With PBE+D3, we obtain for Al3 As1 N1 P1 in P3m1 (+0.75% uniaxial strain along [0001]) an atomic volume of 17.8 Å^3/atom.
Calculations on Al2 As2 In1 N1 in Imm2 with PBE yield an atomic volume of 20.2 Å^3/atom.
Calculations on Mo2NbN3 in P-6 (-0.75% uniaxial strain along [0001]) with MACE-MPA-0 (machine-learned potential) yield an atomic volume of 11.1 Å^3/atom.
With non-SCC DFTB (tight binding), we obtain for w-BN in P63mc (-3% uniaxial strain along [0001]) an atomic volume of 6.2 Å^3/atom. Experimentally, unstrained BN (F-43m) has a volume of 5.91 Å³/atom (diffraction).
Calculations on C3 Nb3 Si1 V1 in P3m1 (-1% uniaxial strain along [1-100]) with PET-OMAD-S (machine-learned potential) yield an atomic volume of 11.7 Å^3/atom.
With GFN1-xTB (tight binding), we obtain for C in R-3m (-1% uniaxial strain along [11-20]) an atomic volume of 8.5 Å^3/atom. In experiments on unstrained C (Fd-3m), the volume is 5.67 Å³/atom (323 K, diffraction).
With GFN1-xTB (tight binding), we obtain for Mo2 Nb1 S8 W1 in Pmm2 (-1% uniaxial strain along [010]) an atomic volume of 17.0 Å^3/atom.
Calculations on Cu1 Ga1 O8 W2 in P2 (+3% biaxial strain in the (001) plane) with PET-MAD-S 1.6+D3(BJ) (machine-learned potential) yield an atomic volume of 11.0 Å^3/atom.
With GFN1-xTB (tight binding), we obtain for Ga4 N3 Sb1 in P3m1 (at 1 GPa) an atomic volume of 15.3 Å^3/atom.
With r2SCAN, we obtain for Mo1 N2 Zr1 in P-3m1 (P-3m1 order with 25% unlike pairs) an atomic volume of 11.1 Å^3/atom.
Calculations on Bi2 Mg1 Ti1 Zr2 in Immm with MACE-MPA-0 (machine-learned potential) (remark: doubtful: it relaxed to a cell whose proportions differ from the given one's by over 8%) yield an atomic volume of 22.7 Å^3/atom.
With PBEsol, we obtain for C3 Hf2 Mo1 in P63mc (+4.5% uniaxial strain along [11-20]) an atomic volume of 14.2 Å^3/atom.
With PET-OMAD-S (machine-learned potential), we obtain for full-Heusler TiFe2Sn (-1% biaxial strain in the (001) plane) an atomic volume of 13.1 Å^3/atom. Experiment gives unstrained TiFe2Sn (Fm-3m) a volume of 13.96 Å³/atom (diffraction).
With PET-OMat-S (machine-learned potential), we obtain for La1 Ru3 Si2 in P6/mmm (+2% biaxial strain in the (10-10) plane) an atomic volume of 17.3 Å^3/atom. In experiments on unstrained La1 Ru3 Si2 (P63/m), the volume is 16.55 Å³/atom (diffraction).
With GFN1-xTB (tight binding), we obtain for Bi2 Ge1 Te4 in R-3m (at 1.5 GPa) an atomic volume of 27.6 Å^3/atom. Measurements on Bi2 Ge1 Te4 (R-3m) at ambient pressure find a volume of 29.61 Å³/atom (diffraction).
With revPBE+D3(BJ), we obtain for Al2 N1 P1 in R3m an atomic volume of 14.5 Å^3/atom.